DFT results

GW (G0W0@PBE) run on half-Heusler yttrium platinum antimonide finished: theoretical band gap = 0.7 eV; vs expt.: band gap 0.16 eV (high-temperature resistivity)
GGA-PBEsol run on ceria (ceric oxide), +1.5% biaxial strain in the (001) plane finished: theoretical band gap = 1.9 eV; vs expt.: unstrained CeO2 (cubic, Fm-3m): band gap 3.2 eV
LDA (VWN) run on Tl in P63/mmc, at 2 GPa finished: theoretical band gap = 0.0 eV; vs expt.: Tl (P63/mmc) at ambient pressure: band gap 0 eV (a metal, no gap)
GGA-PBE run on β-cristobalite silicon(IV) oxide in I-42d finished: theoretical band gap = 6.7 eV; vs expt.: SiO2 (phase not stated): band gap 8.6 eV (bulk)
HSE06@PBE run on beryllium zinc sulfide BeZnS2 in R3m finished: theoretical band gap = 3.9 eV
SCAN run on ordered Sn0.5Ge0.5 in F-43m, +3% biaxial strain in the (001) plane, other dimensions held finished: theoretical band gap = 0.0 eV
PBE0@PBE run on muriate of potash finished: theoretical band gap = 7.3 eV; vs expt.: optical gap 7.8 eV (lowest absorption peak)
GGA-PBEsol run on GaBP2 in P-4m2, +1% biaxial strain in the (001) plane finished: theoretical band gap = 0.4 eV
GW (G0W0@PBE) run on indium monophosphide, -1.5% uniaxial strain along [111] finished: theoretical band gap = 1.3 eV; vs expt.: unstrained InP (F-43m): band gap 1.35 eV (300 K)
HSEsol run on alpha-copper(I) gallium oxide, +3.6% uniaxial strain along [0001], other dimensions held finished: theoretical band gap = 2.1 eV; vs expt.: unstrained CuGaO2 (R-3m): band gap 2.55 eV (powder, optical absorption)
DFT-LDA run on Ga3BP4 in P-43m finished: theoretical band gap = 1.1 eV
DFT-LDA run on boron nitride in P-6m2, -4.5% biaxial strain in the (0001) plane finished: theoretical band gap = 4.4 eV; vs expt.: unstrained BN (P-6m2): optical gap 6.04 eV (deep-UV cryogenic micro-photoluminescence of the exciton)